First-principles data

rhombohedral GaO$_3$Sc [R32, No. 155], keeping the InGaO$_3$ lattice by HSEsol => theoretical lowest direct band-gap energy E$_{dir}$ 5.072 eV
tetragonal LaO$_6$Ti$_2$Yb [P4/mmm, No. 123] by PBE => E$_{form}$ -3.25 eV atom⁻¹
monoclinic GeSi$_3$ [Pm, No. 6], -3% biaxial strain parallel to (001) by PBE => cell volume per atom 20.3 A^3/atom
hexagonal Mo$_3$Te$_8$W [P$\bar{6}$m2, No. 187] by rVV10 => cell volume per atom 26.6 A^3/atom
orthorhombic CdGeO$_4$Zn [Imma, No. 74], +1.5% biaxial strain parallel to (010) by r2SCAN0 => theoretical bandgap energy 3.56 eV
calcite-type AlBO$_3$ [R$\bar{3}$c, No. 167], -3% biaxial strain parallel to (0001) by PBEsol => static dielectric constant κ 7.9
orthorhombic CdTe$_6$Zn$_5$ [C222, No. 21] by MACE-MPA-0 (machine-learned potential) => E$_{form}$ -0.35 eV atom⁻¹
orthorhombic Cu$_3$NbS$_2$Se$_2$ [Cmm2, No. 35], -1% biaxial strain parallel to (001) by r2SCAN => reciprocal of the direction-averaged inverse hole effective mass 0.677 mₑ, total energy per atom referenced to zero strain 1.645 meV atom⁻¹, average in-plane stress (tensile positive) -1.079 GPa
tetragonal O$_3$SnSr by r2SCAN => E$_{form}$ -2.48 eV atom⁻¹
orthorhombic Co$_{11}$HfY [Imm2, No. 44] by PBEsol => net magnetization 1.12 Bohr magnetons per atom
tetragonal Mg$_2$O$_6$TiZr [P4/mmm, No. 123] by PBE (remark: doubtful) => reciprocal of the direction-averaged inverse hole effective mass 1.698 mₑ
cubic INa [Fm$\bar{3}$m, No. 225], uniaxial [111] strain of -3% by PBEsol => reciprocal of the direction-averaged inverse hole effective mass 0.722 mₑ, total energy per atom referenced to zero strain 1.719 meV atom⁻¹, uniaxial normal stress (compression negative) -0.520 GPa
Pd2Ni3 [Immm], no spin by PBE => calculated density 10.19 g/cm3, ⟨d$_{NN}$⟩ 2.503 Å
orthorhombic BaS$_3$Sn$_2$ [Cmcm, No. 63] by SCAN => theoretical bandgap energy 0.00 eV
YNbN2S [P-6m2], +1% uniaxial strain along [0001], other dimensions held by PBE => total energy per atom referenced to zero strain 0.897 meV atom⁻¹, uniaxial normal stress (compression negative) 2.113 GPa
monoclinic Ge$_2$Si$_2$TiZr [C2, No. 5], +1% biaxial strain parallel to (001) by LDA (VWN) => density of electronic states g(E) within roughly 0.2 eV on either side of the Fermi level 0.365 states/eV per atom
B2 NiZn by PBE => lattice parameter a 2.887 Å, calculated density 8.564 g/cm3, ⟨d$_{NN}$⟩ 2.500 Å, minimum first-shell coordination distance d$_{min}$ of Ni 2.500 Å, longest center-to-vertex distance in the Ni coordination polyhedron 2.500 Å; vs expt.: a = 2.91 Å (CsCl type)
hexagonal CSi$_5$ [P$\bar{6}$m2, No. 187], +1% biaxial strain parallel to (0001) by PBEsol => density of electronic states g(E) within roughly 0.4 eV on either side of the Fermi level 0.146 states/eV per atom, total energy per atom referenced to zero strain 2.060 meV atom⁻¹, average in-plane stress (tensile positive) 2.021 GPa
trigonal PtS$_2$ [P$\bar{3}$m1, No. 164] by PET-MAD-S 1.6+D3(BJ) (machine-learned potential) (remark: doubtful: it relaxed to a cell whose proportions differ from the given one's by over 8%) => cell volume per atom 18.5 A^3/atom; vs expt.: volume = 18.26 Å³/atom (diffraction)
CaZn2P2 [P-3m1], -3% uniaxial strain along [0001] by PBEsol => total energy per atom referenced to zero strain 6.412 meV atom⁻¹, uniaxial normal stress (compression negative) -3.591 GPa
Al$_2$MnO$_4$ spinel [Fd$\bar{3}$m, No. 227] by PBEsol (remark: not the ground state) => theoretical bandgap energy 1.47 eV
Al2AsP [P-4m2] by B3LYP => theoretical lowest direct band-gap energy E$_{dir}$ 2.828 eV
orthorhombic CNNb$_2$ [Imma, No. 74] by PET-OMat-S (machine-learned potential) => E − E(R$\bar{3}$m ordering) 16.57 meV atom⁻¹
WTa7 [P2/m] by PBE => density of electronic states g(E) within roughly 0.2 eV on either side of the Fermi level 1.140 states/eV per atom